First-principles data

formula; symmetry; system; method; remark; result; experiment
tetragonal FeRu; P4/mmm, No. 123; -; DFT (PBE); doubtful; enthalpy of formation 0.23 eV atom⁻¹; -
rhombohedral AlBN₂; R3m, No. 160; +2% biaxial strain in the (0001) plane, other dimensions held; DFT (PBEsol); without LO-TO splitting; highest-frequency Γ mode without LO–TO splitting 1006 cm^-1; -
orthorhombic LaTaO₄; -; -1.2% biaxial strain in the (001) plane; DFT (PBE); doubtful; conduction-band effective mass 1.24 mₑ; -
monoclinic CuAlCl₄; P2/m, No. 10; -2.4% uniaxial strain along [100]; HSE06 hybrid DFT; -; theoretical band-gap energy 3.58 eV; unstrained CuAlCl4 (P-42c): optical gap 4.3 eV (powder, diffuse reflectance edge)